## Mn2Sb (space group No. 129), ↑↓↑↓ spin stacking of (110) planes
WC results
N(E) within ~0.2 eV of E_F: 0.774 states/eV per atom
spin polarization near the Fermi level: 19.09 %
highest spin moment of any atom: 3.097 μB
observed: Mn2Sb (Cu2Sb type, P4/nmm): ordered moment 3.87 μB (for Mn, site M(II))

## MnHg2Pb2 (space group Fmmm)
TPSS results
N(E) within ~0.2 eV of E_F: 0.562 states/eV per atom
spin polarization near the Fermi level: -14.42 %
highest spin moment of any atom: 3.082 μB

## Ge2PbSi (space group No. 160), +0.8% [0001] uniaxial strain
WC results
N(E) within ~0.2 eV of E_F: 0.154 states/eV per atom
mean magnitude of the group velocity on the Fermi surface: 6.319 10⁵ m/s

## CdSn2Sr (space group No. 38), cell parameters taken from CaCdSn2
DFT (PBE) results
N(E) within ~0.2 eV of E_F: 0.374 states/eV per atom
mean magnitude of the group velocity on the Fermi surface: 6.797 10⁵ m/s

## ClLiNNb (space group No. 187), +2.4% biaxial strain parallel to (0001), zero out-of-plane strain
r2SCAN+D3(BJ) results
N(E) within ~0.2 eV of E_F: 0.512 states/eV per atom
elastic strain energy: 16.65 meV/atom
mean in-plane stress σ_∥ (positive = tensile): 8.205 GPa

## Al2C3Hf5 (space group No. 166)
optB88-vdW results
N(E) within ~0.2 eV of E_F: 0.256 states/eV per atom

## CaCu5-type Co5La, under 12 GPa pressure
DFT (r2SCAN) results
N(E) within ~0.2 eV of E_F: 1.284 states/eV per atom
spin polarization near the Fermi level: -78.19 %
highest spin moment of any atom: 1.732 μB
observed: Co5La (P6/mmm) at ambient pressure: ordered moment 1.6 μB (for Co, 293 K, time-of-flight neutron powder diffraction)

## tetragonal Al3Zr, +1% (001) biaxial strain
DFT (r2SCAN) results
N(E) within ~0.2 eV of E_F: 0.260 states/eV per atom
elastic strain energy: 2.941 meV/atom
mean in-plane stress σ_∥ (positive = tensile): 2.582 GPa

## PtSeTe (space group P3m1), -1.2% uniaxial strain along [11-20]
DFT (PBEsol) results
N(E) within ~0.2 eV of E_F: 0.339 states/eV per atom
elastic strain energy: 1.236 meV/atom
σ_uniaxial (tensile > 0): -1.457 GPa

## VB (space group Cmcm), on the lattice of MoB
DFT (r2SCAN) results
N(E) within ~0.2 eV of E_F: 0.354 states/eV per atom
mean magnitude of the group velocity on the Fermi surface: 3.511 10⁵ m/s

## NbPtS4 (space group No. 10), cell parameters taken from NbPtSe4
r2SCAN+D3(BJ) results
N(E) within ~0.2 eV of E_F: 0.552 states/eV per atom

## Pb2Ti2P3Cl3 (space group P-6m2)
DFT (r2SCAN) results
N(E) within ~0.2 eV of E_F: 0.326 states/eV per atom

## NiPdPt2Si4 (space group No. 6)
DFT (PBEsol) results
N(E) within ~0.2 eV of E_F: 0.298 states/eV per atom

## L21 AuCuZn2, -2% [111] uniaxial strain
PBEsol+D3(BJ) results
N(E) within ~0.2 eV of E_F: 0.242 states/eV per atom
mean magnitude of the group velocity on the Fermi surface: 13.65 10⁵ m/s

## AlBi2O6Ru (space group No. 225)
DFT (r2SCAN) results
N(E) within ~0.2 eV of E_F: 0.319 states/eV per atom
spin polarization near the Fermi level: -87.32 %

## AsGa3N2 (space group No. 44)
r2SCAN+D3(BJ) results
N(E) within ~0.2 eV of E_F: 0.027 states/eV per atom

## La2ScTa (space group No. 25), cell parameters taken from La2ScV
SCAN results
N(E) within ~0.2 eV of E_F: 1.362 states/eV per atom
mean magnitude of the group velocity on the Fermi surface: 2.480 10⁵ m/s

## AlGe2Sn (space group No. 25)
DFT (PBEsol) results
N(E) within ~0.2 eV of E_F: 0.398 states/eV per atom
mean magnitude of the group velocity on the Fermi surface: 9.467 10⁵ m/s

## Cu (space group No. 225)
DFT-LDA results
N(E) within ~0.2 eV of E_F: 0.289 states/eV per atom
mean magnitude of the group velocity on the Fermi surface: 11.10 10⁵ m/s
G_H: 64.07 GPa
polycrystalline Young's modulus (Hill): 172.7 GPa
Voigt-Reuss-Hill Poisson ratio ν_VRH: 0.348
longitudinal acoustic velocity (polycrystalline average): 5.322 km s⁻¹
observed: shear modulus 45 GPa (fcc), Young's modulus 120 GPa (fcc), Poisson's ratio 0.35 (annealed), longitudinal speed of sound 5010 m/s (298 K, rolled)

## Co3Cu3NiZn (space group No. 187)
DFT (PBE) results
N(E) within ~0.2 eV of E_F: 0.815 states/eV per atom
spin polarization near the Fermi level: -54.30 %
highest spin moment of any atom: 1.520 μB

## CHf6N3 (space group No. 6), +1.5% biaxial strain parallel to (100), zero out-of-plane strain
LAK results
N(E) within ~0.2 eV of E_F: 0.318 states/eV per atom

## S5TaV (space group No. 107), under 1.5 GPa pressure
PW91 results
N(E) within ~0.2 eV of E_F: 0.577 states/eV per atom

## CeCsO2 (space group No. 123)
DFT (PBE) results
remark: doubtful
N(E) within ~0.2 eV of E_F: 0.869 states/eV per atom
spin polarization near the Fermi level: 82.48 %

## osbornite (NTi), -1% (110) biaxial strain
DFT-LDA results
N(E) within ~0.2 eV of E_F: 0.399 states/eV per atom
mean magnitude of the group velocity on the Fermi surface: 7.343 10⁵ m/s

## CuTi (space group Pm-3m), on the lattice of CuZr
DFT (PBE) results
remark: doubtful
N(E) within ~0.2 eV of E_F: 0.869 states/eV per atom
spin polarization near the Fermi level: 4.95 %

## Ag2AuCl3 (space group No. 164)
DFT (PBE) results
remark: doubtful
N(E) within ~0.2 eV of E_F: 0.029 states/eV per atom

## GeSc2Se2Te2 (space group No. 166)
PBE+D3(BJ) results
N(E) within ~0.2 eV of E_F: 0.837 states/eV per atom

## HfTi2N3 (space group I4/mmm)
DFT (PBEsol) results
N(E) within ~0.2 eV of E_F: 0.367 states/eV per atom

## N3NbTaV (space group No. 156), -1.5% [0001] uniaxial strain
DFT-LDA results
N(E) within ~0.2 eV of E_F: 0.150 states/eV per atom
elastic strain energy: 5.955 meV/atom
σ_uniaxial (tensile > 0): -12.71 GPa

## CoFe4Ni3 (space group No. 99), +2.4% (100) biaxial strain
revPBE results
N(E) within ~0.2 eV of E_F: 0.974 states/eV per atom
spin polarization near the Fermi level: -57.43 %
highest spin moment of any atom: 2.614 μB

## BaFe2LaO6 (space group No. 225), NM calculation
LAK results
N(E) within ~0.2 eV of E_F: 1.342 states/eV per atom

## TaCrMo2N4 (space group P-6m2), -0.75% uniaxial strain along [11-20]
DFT (PBEsol) results
N(E) within ~0.2 eV of E_F: 0.462 states/eV per atom
elastic strain energy: 0.893 meV/atom
σ_uniaxial (tensile > 0): -3.972 GPa